{"compound": "scandium hafnium nitride Sc₅HfN₆", "space_group": "No. 12", "system": "Mo_Sc center (site 1 of 3), on 1 of 15 sublattice sites", "method": "r2SCAN", "cell parameter a [Å]": 5.490, "cell parameter along the b axis [Å]": 9.528, "lattice parameter c [Å]": 5.493, "average distance from the dopant site to its 6 nearest neighbors [Å]": 2.270, "relative change in volume per atom [%]": -0.872}
{"compound": "GaIn₅P₅Sb", "space_group": "No. 25", "system": "Se_P center (site 3 of 5), on 1 of 20 sublattice sites", "method": "r2SCAN", "cell parameter a [Å]": 4.204, "cell parameter along the b axis [Å]": 4.230, "lattice parameter c [Å]": 17.87, "average distance from the dopant site to its 4 nearest neighbors [Å]": 2.733, "relative change in volume per atom [%]": 1.187}
{"compound": "Sr₂ZnPBi", "space_group": "No. 2", "system": "Sn_Bi center, on 1 of 6 sublattice sites", "method": "r2SCAN", "cell parameter a [Å]": 4.439, "cell parameter along the b axis [Å]": 7.694, "lattice parameter c [Å]": 9.528, "average distance from the dopant site to its 2 nearest neighbors [Å]": 2.642, "relative change in volume per atom [%]": -0.188}
{"compound": "Na2NiGaF7", "space_group": "Imma", "observed": "a = 7.181, b = 10.243, c = 7.426 Å (powder, on the paper's own axes)", "method": "r2SCAN", "remark": "not the ground state", "cell parameter a [Å]": 7.117, "cell parameter along the b axis [Å]": 10.18, "lattice parameter c [Å]": 7.406}
{"compound": "yttrium aluminum carbide Y₅Al₃C₄", "space_group": "No. 127", "system": "B_C center (next to 2 Al), 6.25% B doping", "method": "r2SCAN", "cell parameter a [Å]": 10.92, "lattice parameter c [Å]": 3.536, "average distance from the dopant site to its 2 nearest neighbors [Å]": 2.121, "relative change in volume per atom [%]": 0.922}
{"compound": "4H-NbSe2", "space_group": "P-6m2", "system": "Br substituting for Se (site 1 of 4), 1 in 24", "method": "r2SCAN+D3(BJ)", "cell parameter a [Å]": 3.457, "lattice parameter c [Å]": 25.41, "average distance from the dopant site to its 3 nearest neighbors [Å]": 2.681, "relative change in volume per atom [%]": 0.680}
{"compound": "hafnium niobium vanadium carbide HfNb₂VC₄", "space_group": "No. 139", "method": "r2SCAN", "cell parameter a [Å]": 4.465, "lattice parameter c [Å]": 8.855, "density [g/cm3]": 8.715, "mean NN distance [Å]": 2.202, "minimum atomic pair distance r_min [Å]": 2.175}
{"compound": "Pt₄VS₃Se₇", "space_group": "No. 8", "method": "rVV10", "cell parameter a [Å]": 22.03, "cell parameter along the b axis [Å]": 3.707, "lattice parameter c [Å]": 8.313, "β (conventional cell) [deg]": 111.6}
{"compound": "ordered LaIn₁.₅Al₀.₅", "space_group": "No. 69", "system": "Zr_La center (14-fold site), on 1 of 12 sublattice sites", "method": "r2SCAN", "cell parameter a [Å]": 7.812, "cell parameter along the b axis [Å]": 9.760, "lattice parameter c [Å]": 16.85, "average distance from the dopant site to its 14 nearest neighbors [Å]": 3.408, "relative change in volume per atom [%]": -2.042}
{"compound": "cobalt nickel boride CoNi₃B₂", "space_group": "No. 42", "system": "Fe_Co center, 25% Fe doping", "method": "r2SCAN", "cell parameter a [Å]": 4.179, "cell parameter along the b axis [Å]": 7.064, "lattice parameter c [Å]": 6.990, "average distance from the dopant site to its 15 nearest neighbors [Å]": 2.462, "relative change in volume per atom [%]": 0.630}
{"compound": "Ca2ZrPbO6", "space_group": "R3", "method": "HSE06", "cell parameter a [Å]": 5.689, "lattice parameter c [Å]": 14.53}
{"compound": "CsRbHgF6", "space_group": "P3m1", "method": "r2SCAN", "cell parameter a [Å]": 6.185, "lattice parameter c [Å]": 4.982}
{"compound": "platinum bismuth silicide Pt₂₈BiSi₄₁", "space_group": "No. 174", "method": "r2SCAN", "cell parameter a [Å]": 10.39, "lattice parameter c [Å]": 12.05}
{"compound": "intermetallic PrSn₃", "system": "(111) surface slab, slab thickness of about 8 Å", "method": "PBEsol", "cell parameter a [Å]": 6.575, "mean NN distance [Å]": 3.222, "geometric thickness (center to center of the outermost atoms) [Å]": 5.530}
{"compound": "intermetallic Mg₆LaSc", "space_group": "No. 123", "method": "r2SCAN", "cell parameter a [Å]": 5.158, "lattice parameter c [Å]": 7.382}
{"compound": "LaRuFeSi2", "space_group": "I-4m2", "system": "Zr substituting for La, 1 in 5", "method": "r2SCAN", "cell parameter a [Å]": 4.115, "lattice parameter c [Å]": 9.733, "average distance from the dopant site to its 18 nearest neighbors [Å]": 3.196, "relative change in volume per atom [%]": -3.554}
{"compound": "SrAgBiSe3", "space_group": "P21/m", "method": "r2SCAN", "cell parameter a [Å]": 8.633, "cell parameter along the b axis [Å]": 4.228, "lattice parameter c [Å]": 9.307}
{"compound": "SrSn4", "space_group": "C2/c", "system": "Pb substituting for Sn (11-fold site), 1 in 24", "method": "r2SCAN", "cell parameter a [Å]": 4.675, "cell parameter along the b axis [Å]": 17.48, "lattice parameter c [Å]": 7.130, "average distance from the dopant site to its 11 nearest neighbors [Å]": 3.421, "relative change in volume per atom [%]": 0.519}
{"compound": "scandium sulfide Sc₃S₄", "space_group": "No. 2", "method": "r2SCAN", "cell parameter a [Å]": 3.680, "cell parameter along the b axis [Å]": 6.379, "lattice parameter c [Å]": 6.400}
{"compound": "Ga₃PAsSb", "space_group": "No. 1", "method": "r2SCAN", "cell parameter a [Å]": 4.054, "cell parameter along the b axis [Å]": 6.683, "lattice parameter c [Å]": 10.73}
{"compound": "zirconium gallium nitride Zr₂GaN", "space_group": "No. 160", "method": "r2SCAN", "cell parameter a [Å]": 3.251, "lattice parameter c [Å]": 21.17, "density [g/cm3]": 6.844, "mean NN distance [Å]": 2.428, "minimum atomic pair distance r_min [Å]": 2.252}
{"compound": "intermetallic MoNi₃", "space_group": "No. 59", "observed": "a = 4.228, b = 5.064, c = 4.448 Å (diffraction, on the paper's own axes)", "method": "r2SCAN", "cell parameter a [Å]": 4.198, "cell parameter along the b axis [Å]": 4.976, "lattice parameter c [Å]": 4.420, "density [g/cm3]": 9.784, "mean NN distance [Å]": 2.481, "minimum atomic pair distance r_min [Å]": 2.474}
{"compound": "BaMgO2", "space_group": "P4/nmm", "system": "S substituting for O (6-fold site), 1 in 16", "method": "r2SCAN", "cell parameter a [Å]": 3.970, "lattice parameter c [Å]": 7.978, "average distance from the dopant site to its nearest neighbor [Å]": 2.395, "relative change in volume per atom [%]": 4.104}
{"compound": "Mo2STe3", "space_group": "P-6m2", "method": "r2SCAN+rVV10", "cell parameter a [Å]": 3.442, "lattice parameter c [Å]": 27.52}